First-principles data

Calculations on monoclinic ScInGaN3 (space group Cm, no. 8) (biaxially strained by +0.8% in the (100) plane) with PET-OMAD-S (machine-learned potential) yield a mean atomic volume of 13.7 A^3/atom.

With PET-OMAD-S+D3(BJ) (machine-learned potential), we obtain for sinoite (disilicon dinitride oxide) ([001] axis strained uniaxially by +1%) a mean atomic volume of 11.8 A^3/atom. Measurements on unstrained Si2N2O (Cmc21) find a volume of 11.81 Å³/atom (diffraction).

With rigid-ion Morse (force field), we obtain for trigonal GeSiO4 (space group P-3m1, no. 164) a mean atomic volume of 18.9 A^3/atom.

With DFT (PBE), we obtain for monoclinic Ge3Si3N8 (space group C2, no. 5) ([100] axis strained uniaxially by -1%) a mean atomic volume of 10.6 A^3/atom.

Calculations on rhombohedral rubidium germanium iodide (space group R3m, no. 160) with DFT-LDA yield a mean atomic volume of 38.6 A^3/atom. In experiments on RbGeI3 (Pm-3m), the volume is 43.07 Å³/atom (diffraction).

With SevenNet-l3i5 (machine-learned potential), we obtain for NaReO4 (space group I41/a) a mean atomic volume of 14.9 A^3/atom.

With DFT-LDA, we obtain for fcc indium a mean atomic volume of 24.4 A^3/atom. Measurements on In (I4/mmm) find a volume of 26.02 Å³/atom (diffraction).

Calculations on TiTaSi (space group Ima2) with DFT (PBEsol) yield a mean atomic volume of 15.4 A^3/atom.